{"compound": "delafossite silver indium oxide", "method": "WC", "calculated bandgap [eV]": 0.25, "experiment": "band gap 2.1 eV (3-layer polytype, powder, diffuse reflectance)"}
{"compound": "C2 Nb2 Si1 W1", "space_group": "P6_3/mmc, #194", "method": "DFT-HSE06", "bulk modulus [GPa]": 265}
{"compound": "Al2 S2 Se1", "space_group": "Imm2, #44", "method": "DFT-r2SCAN", "average volume per atom [Å3/atom]": 22.8}
{"compound": "SnPbSeTe", "space_group": "Pmm2", "method": "DFT-HSE06", "average volume per atom [Å3/atom]": 32.3}
{"compound": "Au1 Cu2 Zn1", "space_group": "I4/mmm, #139", "method": "HSEsol", "calculated bandgap [eV]": 0.00}
{"compound": "Li2O", "space_group": "Fm-3m", "system": "+1.5% uniaxial strain along [111]", "method": "DFT-r2SCAN", "remark": "doubtful", "directionally averaged hole effective mass (harmonic mean) [m_0]": 1.433}
{"compound": "Cu1 Rh1 Ta2", "space_group": "P4/mmm, #123", "method": "DFT-PBEsol", "mass density [g/cm^3]": 14.62, "⟨dNN⟩ [Å]": 2.743, "a-axis length [Å]": 2.813, "lattice parameter c [Å]": 7.581, "mean bond length between the Cu site and its 12 nearest neighbours [Å]": 2.763}
{"compound": "Ag6Au2Te3Se", "space_group": "R3", "method": "DFT-HSE06", "directionally averaged hole effective mass (harmonic mean) [m_0]": 0.832, "energy of mixing ΔE_mix (reference states: Ag3AuSe2 and Ag3AuTe2, both in space group R32) [meV per atom]": 0.867}
{"compound": "TaVMn", "space_group": "Imma", "method": "HSE12", "remark": "doubtful: it relaxed to a cell whose proportions differ from the given one's by over 8%", "average volume per atom [Å3/atom]": 13.8}
{"compound": "MgCd4Te5", "space_group": "R3m", "system": "+2.25% uniaxial strain along [1-100], other dimensions held", "method": "DFT-r2SCAN", "strain energy per atom [meV per atom]": 3.407, "uniaxial stress (tension positive) [GPa]": 1.365}
{"compound": "CrGe2", "space_group": "P6222", "method": "r²SCAN+rVV10", "directionally averaged hole effective mass (harmonic mean) [m_0]": 1.357}
{"compound": "Hf2 Rh3 Y1", "space_group": "P4/mmm, #123", "method": "PET-OMat-S (machine-learned potential)", "softest optical mode frequency at q = 0 (negative if unstable) [cm^-1]": 51.21}
{"compound": "H6 La1 Rh1", "space_group": "R-3m, #166", "method": "revM06", "average volume per atom [Å3/atom]": 9.4}
{"compound": "In1 N2 Sc1", "space_group": "I4_1/amd, #141", "method": "LAK", "calculated minimum direct band gap [eV]": 2.497}
{"compound": "Bi1 O1 S2 Sc1", "space_group": "Ima2, #46", "method": "BLYP", "directionally averaged hole effective mass (harmonic mean) [m_0]": 1.049}
{"compound": "Sr4Sc4In3Ga", "space_group": "I4mm", "system": "+1% uniaxial strain along [110]", "method": "DFT-r2SCAN", "remark": "without LO-TO splitting", "ω_max(Γ) [cm^-1]": 231}
{"compound": "Ag2 Be1 Sn1 Te4", "space_group": "I-42m, #121", "method": "DFT-r2SCAN", "a-axis length [Å]": 6.087, "lattice parameter c [Å]": 13.10, "mass density [g/cm^3]": 5.841, "⟨dNN⟩ [Å]": 2.598, "minimum first-shell distance around Ag [Å]": 2.770, "maximum first-shell Ag–neighbour separation r_max [Å]": 2.770}
{"compound": "NbAuIn2", "space_group": "P4/mmm", "system": "on the lattice of NbCuIn2", "method": "DFT-HSE06", "calculated bandgap [eV]": 0.00}
{"compound": "Au1 In2 Ti1", "space_group": "P4/mmm, #123", "system": "-1.2% uniaxial deformation along [001]", "method": "DFT-PBEsol", "softest optical mode frequency at q = 0 (negative if unstable) [cm^-1]": 59.18}
{"compound": "Mg2Y", "space_group": "I4/mmm", "method": "revTPSS", "electronic DOS in a window of about ±0.2 eV centered on the Fermi energy [states/eV per atom]": 0.968, "mean Fermi velocity ⟨vF⟩ [10⁵ m/s]": 4.158}
{"compound": "Ag1 Hf2 Mo1", "space_group": "P4/mmm, #123", "method": "DFT-HSE06", "electronic DOS in a window of about ±0.2 eV centered on the Fermi energy [states/eV per atom]": 0.638, "mean Fermi velocity ⟨vF⟩ [10⁵ m/s]": 4.690}
{"compound": "Al1 In2 Pd9", "space_group": "Immm, #71", "method": "PET-MAD-S 1.6 (machine-learned potential)", "bulk modulus [GPa]": 143}
{"compound": "MnPt2Ga", "space_group": "P4/mmm", "method": "BLYP", "remark": "not the ground state", "electronic DOS in a window of about ±0.2 eV centered on the Fermi energy [states/eV per atom]": 0.326, "mean Fermi velocity ⟨vF⟩ [10⁵ m/s]": 4.049, "spin polarization near EF [%]": -72.44, "highest spin magnetic moment among all atomic sites [μ_B]": 3.660}
{"compound": "Bi2 O8 Sb1 V1", "space_group": "I-4, #82", "system": "under an applied pressure of 20 GPa", "method": "DFT-PBEsol", "average volume per atom [Å3/atom]": 11.6}
{"compound": "Al1 Br4 Cl2 Lu1", "space_group": "C2, #5", "method": "optB88-vdW", "highest Γ-point phonon frequency of the simulation cell [cm^-1]": 329.9, "energy of mixing ΔE_mix (reference states: LuAlCl6 and LuAlBr6, both in space group C2) [meV per atom]": 0.717}
{"compound": "Ni1 Rh4", "space_group": "I4/m, #87", "system": "under an applied pressure of 2.5 GPa", "method": "DFT-r2SCAN", "average volume per atom [Å3/atom]": 13.0}
{"compound": "Mo1 Rh1 V6", "space_group": "Cmmm, #65", "method": "DFT-PBEsol", "bulk modulus [GPa]": 228}
{"compound": "Bi2 Na1 Rb1 S4", "space_group": "C2, #5", "method": "PET-OMAD-S (machine-learned potential)", "softest optical mode frequency at q = 0 (negative if unstable) [cm^-1]": 46.66}
{"compound": "Au4 Fr4 S1 Se3", "space_group": "Imm2, #44", "method": "DFT-r2SCAN", "conduction-band effective mass [m_0]": 0.36}
{"compound": "Co1 Pt1 W2", "space_group": "Pmm2, #25", "method": "DFT-PBEsol", "electronic DOS in a window of about ±0.2 eV centered on the Fermi energy [states/eV per atom]": 0.570, "mean Fermi velocity ⟨vF⟩ [10⁵ m/s]": 4.546, "polycrystalline shear modulus in the Voigt-Reuss-Hill approximation [GPa]": 160.2, "E_VRH [GPa]": 410.9, "orientationally averaged unscreened plasma frequency [eV]": 5.086, "orientationally averaged ρλ figure of merit [10⁻¹⁶ Ω m²]": 9.943}
{"compound": "Al2 Cu1 Ni1", "space_group": "P-6m2, #187", "method": "DFT (LDA)", "E_form [eV per atom]": -0.32}
{"compound": "Ga1 O3 Si1", "space_group": "P-31m, #162", "method": "DFT-PBEsol", "Debye temperature derived from elastic moduli [K]": 616.2}